First-principles data

* AuCsTe (space group Pmma, No. 51): rev-vdW-DF2 heat of formation -0.70 eV/atom
* TiCCl5F3 (space group P-1, No. 2): r2SCAN+rVV10 net magnetization 0.00 Bohr magnetons per atom
* Ru4NbHoGe2 (space group I41/amd, No. 141): PBE ρ 10.77 g cm⁻³, energy relative to the most stable decomposition products 19 meV per atom
* NaAlF4 (space group P2/c): r²SCAN ρ 3.02 g cm⁻³, energy relative to the most stable decomposition products 30 meV per atom, cohesive energy 4.95 eV/atom
* Li4SbS2Br3 (space group P21/m): DD-r2SCANH with spin-orbit coupling lowest direct band-to-band transition energy minus band gap in DD-r2SCANH 0.17 eV
* Mn2FeBe3 (space group P63/mmc): r²SCAN heat of formation -0.09 eV/atom
* InCdKP2 (space group I-4m2, No. 119): r²SCAN computed bandgap 0.63 eV
* Rb2ZnBr4 (space group P21/m): HSE06 computed bandgap 4.92 eV
* Bi2Eu2S5 (space group P-3m1, No. 164): r2SCAN+U, with Eu²⁺ and U = 5 eV r2SCAN+U band gap including 4f electrons 1.05 eV
* scheelite-type lutetium orthovanadate (space group I41/a, No. 88): r²SCAN net magnetization 0.00 Bohr magnetons per atom
* MgSrSi (space group Pnma, No. 62): DD-RSH-CAM with spin-orbit coupling computed smallest vertical gap relative to the band gap Eg, both from DD-RSH-CAM 0.04 eV
* Cu2BI5 (space group C2, No. 5): HSE06+D3 net magnetization 0.00 Bohr magnetons per atom
* CsK2Cd3P3 (space group P-62m): r²SCAN atomic volume 30.0 Å³/atom
* Ti3Ba3O8 (space group P-3m1, No. 164): r²SCAN atomic volume 15.5 Å³/atom
* Ti3N (space group P6322, No. 182): r²SCAN net magnetization 0.00 Bohr magnetons per atom
* Pa2NiSbP (space group P63/mmc): r²SCAN ρ 10.55 g cm⁻³, cohesive energy 5.58 eV/atom, DOS at the Fermi level 0.148 per eV per atom
* Tm3Rh2In4 (space group P-6): PBE atomic volume 22.2 Å³/atom
* LuF3 (space group R-3): r²SCAN electronic dielectric permittivity εel (r2SCAN meta-GGA) 2.01; vs observed: LuF3 (Pnma): electronic permittivity = 2.367 (along b, 295 K, polarized infrared reflectance)
* TlCsO2 (space group P63/mmc, No. 194): r²SCAN ρ 8.33 g cm⁻³
* Sn2KTe3 (space group P-3m1, No. 164): r²SCAN ρ 5.34 g cm⁻³, energy relative to the most stable decomposition products 30 meV per atom, cohesive energy 2.89 eV/atom, DOS at the Fermi level 0.65 per eV per atom
* CoFeO5P (space group Pnma, No. 62): r2SCAN+U heat of formation -2.02 eV/atom
* NbNaS6 (space group Cc, No. 9): r²SCAN net magnetization 0.00 Bohr magnetons per atom
* MoTa2LiH6 (space group C2/m, No. 12): r²SCAN net magnetization 0.00 Bohr magnetons per atom
* Al2Te2Se (space group Imm2): HSEsol net magnetization 0.00 Bohr magnetons per atom
* TiKF5 (space group P63/mmc, No. 194): PBE atomic volume 33.3 Å³/atom
* NaEuIr4P4 (space group P4/mmm): r²SCAN atomic volume 16.9 Å³/atom
* O3-type NaCrS2 (space group R-3m): PBE ρ 3.21 g cm⁻³, energy relative to the most stable decomposition products -70 meV per atom, cohesive energy 3.79 eV/atom; vs observed: density = 3.3 g/cm³ (caswellsilverite, calculated from cell, X-ray)
* La2Ni11Al6 (space group R-3m): r²SCAN atomic volume 13.9 Å³/atom
* cubic perovskite potassium nickel trifluoride, transition: Néel: PBE+U linear response Weiss constant θ from linear-response Jij -281 K, linear-response magnon bandwidth W 72 meV, spin-wave velocity (linear response) 25.4 km/s; vs observed: Curie-Weiss temperature = -851 K (fit above 650 K)
* SbAsClF7 (space group P-1): r2SCAN+D4 energy relative to the most stable decomposition products 19 meV per atom
* Cd2Rh2Ti3Sc5 (space group F-43m, No. 216), no spin: r²SCAN atomic volume 20.0 Å³/atom
* CdZrF6 (space group R-3): r2SCAN+U, of the electrons alone optical index n 1.459, birefringence 0.009